Calculated properties

GGA-PBEsol gives a (110)-oriented film of MgRh (≈11 Å thick, Rh → Ni substitution at the outermost Rh sites) a computed band gap of 0.00 eV. GW (G₀W₀@PBE) gives MgHgSe2 (P-4m2, #115) a computed band gap of 1.25 eV. HSE06@PBE predicts that an InGaAlAs3(11-20) slab (P3m1, #156) (4.1 Å thick film) has a computed band gap of 2.32 eV. r²SCAN predicts that ScIn3O6 (R3, #146) has a computed band gap of 2.77 eV. HSE06@PBE predicts that a thortveitite-type In2Ge2O7(110) slab (5.3 Å thick film) has a computed band gap of 3.22 eV. As measured, bulk In2Ge2O7 (C2/m) has a band gap of 4.43 eV. GLLB-SC predicts that half-Heusler ZrCoSb (F-43m, #216) has a computed band gap of 1.65 eV. PBE0@PBE predicts that a BaAg2S2(11-20) slab (P-3m1, #164) (6.5 Å thick film) has a computed band gap of 2.91 eV. GGA-PBE predicts that a PdNiGe(010) slab (Amm2, #38) (22.2 Å thick film) has a computed band gap of 0.00 eV. r²SCAN predicts that In2Al2S5O (C2, #5) has a computed band gap of 1.22 eV. rev-vdW-DF2 predicts that WMoO6 (Amm2, #38) has a computed band gap of 0.15 eV. r²SCAN+D3(BJ)-ATM gives a Mg4Zn3O7(001) slab (C2/m, #12) (13.4 Å thick film) a computed band gap of 2.25 eV. HSE gives a Li2AgCl3(010) slab (Immm, #71) (13.1 Å thick film) a computed band gap of 4.45 eV. WC predicts that Sb2Se2Te (R-3m, #166) (remark: doubtful: the gap is so narrow that the bands may be crossed or inverted) has a computed band gap of 0.08 eV. r²SCAN predicts that TiAl2 (P2_1/m, #11) has a computed band gap of 0.00 eV. LDA (VWN) predicts that a sheet of CdCl2 (R-3m) (3 layers) has a computed band gap of 3.39 eV. In the lab, bulk CdCl2 (R-3m) shows a band gap of 6.4 eV (single crystal, near-normal-incidence reflectance). HSE06+D3(BJ)-ATM gives a Sc3InN4(110) slab (P4/mmm, #123) (11.4 Å thick film) a computed band gap of 1.94 eV.